First-principles data

SnTe in P63/mmc by LC-ωPBE (remark: doubtful) -> theoretical E_g (direct) 4.860 eV [experimental value: SnTe (Fm-3m): band gap 0.18 eV]
V3Cu2 in I4/mmm, at 6 GPa by DFT (r2SCAN) -> length of lattice vector a 2.981 angstrom, lattice constant c 13.70 angstrom, crystallographic density D_x 7.636 g/cm3, mean nearest-neighbor separation 2.492 angstrom, d_min(V–first shell) 2.518 angstrom, longest V–X distance (X = first-shell neighbor) 2.981 angstrom
H4SnNBr3 in R3 by hybrid DFT (HSE06) -> theoretical E_g (direct) 3.033 eV
Nb2Mn in I4/mmm by PBEsol+DMFT -> theoretical band-gap energy 0.00 eV
Ca2AgO6I in R3, under uniaxial strain of +4.5% in the [1-100] direction by hybrid DFT (HSE06) -> theoretical band-gap energy 2.68 eV
ordered Mg0.2Hg0.4Cd0.4S in Imm2 by DD-PBE0 -> theoretical band-gap energy 1.60 eV
RbGdIn2I6 in R3 by hybrid DFT (HSE06) -> electron band mass 1.72 m_e
BaSnAs in P21/m by DFT-PBEsol (remark: doubtful: it relaxed to a cell whose proportions differ from the given one's by over 8%) -> mean atomic volume 31.4 A^3/atom
ordered BeMgS0.5Te1.5 in P-4m2 by vdW-DF3-opt1 -> lowest zone-center optical phonon frequency (negative if imaginary) 32.67 cm⁻¹
Ba2Au3Ge in Pmm2 by BEEF-vdW -> electronic density of states near the Fermi level (within about 0.2 eV) 0.470 states/eV per atom
LaZn3Ge in I4mm by PET-OMat-S (machine-learned potential) -> bulk modulus B 71 GPa
Sr2MnTeO6 in I4/m by DFT (r2SCAN) (remark: not the ground state) -> mean atomic volume 13.0 A^3/atom
CoIn2 in I4/mcm by hybrid DFT (HSE06) (remark: doubtful) -> ΔH_f 0.19 eV atom⁻¹
HfPt2Ga in P63/mmc, biaxially strained by +1.5% in the (11-20) plane, cell otherwise fixed by hybrid DFT (HSE06) -> electronic density of states near the Fermi level (within about 0.2 eV) 0.309 states/eV per atom, strain-induced change in total energy 10.39 meV/atom, average in-plane normal stress (+ tensile, − compressive) 6.264 GPa
Ba2CaPbS4 in P2/m by DFT (LDA) -> theoretical E_g (direct) 2.144 eV
cubic antiperovskite Ba3SnO by DFT-PBEsol -> mean atomic volume 31.3 A^3/atom [experimental value: volume 32.34 Å³/atom (diffraction)]
ordered CdS0.25Se0.25Te0.5 in R3m, (0001) biaxial strain, ε = +0.5% by Stillinger-Weber (force field) -> mean atomic volume 30.1 A^3/atom
NaAgCd4Ga2Se8 in Pm by DFT (r2SCAN) -> harmonic average of the effective mass of holes over crystal directions 0.369 m_e, maximum phonon frequency at Γ (simulation cell) 256.7 cm⁻¹, enthalpy of mixing ΔH_mix from the Pmn21 end members AgCd2GaSe4 and NaCd2GaSe4 2.026 meV/atom
Ta2NbRe in Fm-3m by LDA+SOC -> electronic density of states near the Fermi level (within about 0.2 eV) 0.729 states/eV per atom, average electron speed at the Fermi level 6.355 10⁵ m/s
CaZnSi2 in R-3m by DFT-PBEsol -> mean atomic volume 19.2 A^3/atom
beta-ZrSi in Cmcm by DFT-PBEsol -> bulk modulus B 152 GPa
InGaAl4N6 in P3m1 by DFT-PBEsol (remark: doubtful) -> lattice thermal conductivity in the c direction at room temperature 33.71 W/m·K
TiAu2Zn in I4/mmm, on the lattice of TiPd2Zn by DFT-PBEsol -> ρ_ph(300 K) in the ab plane 25.47 micro-ohm cm, phonon resistivity ρ_ph parallel to c at room temperature 32.78 micro-ohm cm, electron-phonon coupling parameter 0.371, 300 K electron mean free path 5.055 nm
Mg2Ga2Se3Te2 in P-3m1 by HSE06+D3(BJ) -> theoretical E_g (direct) 2.181 eV, harmonic average of the effective mass of holes over crystal directions 0.421 m_e
Sr2Cr3As2O2 in I-4m2, at 12 GPa by DFT-PBEsol -> electronic density of states near the Fermi level (within about 0.2 eV) 0.359 states/eV per atom, spin polarization ratio near the Fermi energy 23.30 %, highest spin magnetic moment among all atomic sites 2.460 μB [experimental value: Sr2Cr3As2O2 (I4/mmm) at ambient pressure: ordered moment 3.34 μB (for Cr, neutron powder diffraction)]
Ba2MgTe2F2 in P-4m2 by DFT (r2SCAN) (remark: doubtful) -> harmonic average of the effective mass of holes over crystal directions 0.886 m_e
HfZr2Au in P4/mmm by DFT (r2SCAN) -> length of lattice vector a 3.204 angstrom, lattice constant c 8.288 angstrom, crystallographic density D_x 10.89 g/cm3, mean nearest-neighbor separation 3.032 angstrom
Cu3WAs2 in P-4m2 by DFT (r2SCAN) -> lowest zone-center optical phonon frequency (negative if imaginary) 64.37 cm⁻¹
Mg2Lu2Zr in I4/mmm by DFT-PBEsol -> bulk modulus B 52 GPa
Ru7Cu in Fm-3m by PET-OMat-S (machine-learned potential) -> mean atomic volume 13.7 A^3/atom
AuGeSb in P3m1 by DFT-PBEsol -> electronic density of states near the Fermi level (within about 0.2 eV) 0.435 states/eV per atom, average electron speed at the Fermi level 11.69 10⁵ m/s
Y3PdAl3Si2 in P-62m by DFT-PBEsol (remark: without LO-TO splitting) -> ω_max(Γ) 328 cm⁻¹